Simulation summary

MgCdZn2Ge2O8 (Imm2) | DFT-PBEsol | formation energy -1.7 eV per atom
Hf1 Si2 Ti1 (#11) | DFT-PBEsol | formation energy -0.9 eV per atom
RuNi2Si6 (P-3m1) | PET-OMat-S (machine-learned potential) | formation energy -0.3 eV per atom
C1 N2 Nb2 Ti1 (#164) | MACE-MPA-0 (machine-learned potential) | formation energy -1.1 eV per atom
As1 Nb1 Si1 (#129) | DFT-r2SCAN (remark: doubtful: it includes the strain energy of another functional's geometry) | formation energy -0.6 eV per atom
Ni2 Pd1 Pt1 Si4 (#6) | BLYP | formation energy -0.4 eV per atom
Cd2 Hg3 Mg1 S6 (#8) | DFT-PBEsol | formation energy -0.5 eV per atom
Ge1 Pb1 Se2 (#31) | DFT (LDA) | formation energy -0.3 eV per atom
Ce1 O2 (#141) | revTPSS (remark: doubtful: it includes the strain energy of another functional's geometry) | formation energy -3.3 eV per atom; vs experimental value: Ce1 O2 (Fm-3m): formation enthalpy = -1089 kJ/mol (298 K)
PtBi2 (I4/mmm) | DFT-PBE | formation energy 0.0 eV per atom
beta-Li3PO4 | MACE-MPA-0+D3(BJ) (machine-learned potential) | formation energy -2.6 eV per atom; vs experimental value: formation enthalpy = -2096 kJ/mol (powder, 298.15 K, evaluated thermochemical data)
Al4 Ba1 Ga4 Sr1 (#12) | DFT-PBE | formation energy -0.4 eV per atom
ScGa2AlO6 (R3) | DFT-PBEsol | formation energy -2.6 eV per atom
Ni1 Pt1 S2 (#160), two-dimensional (2D) nanosheet, 1L | DFT (LDA) | formation energy -0.3 eV per atom
S8 Ta1 W2 Zr1 (#25) | PBE+D3(BJ) | formation energy -1.1 eV per atom
Al1 Bi1 Ga1 In1 Sb4 (#82) | DFT (LDA) | formation energy 0.0 eV per atom